Calculated properties

[B3LYP] franklinite (ZnFe₂O₄): site-resolved spin magnetic moment of Fe = 4.00 μ_B, site-resolved spin magnetic moment of O = 0.31 μ_B; vs experimental value: ordered moment = 3 μB (single crystal, for Fe, 6 K, single-crystal neutron diffraction)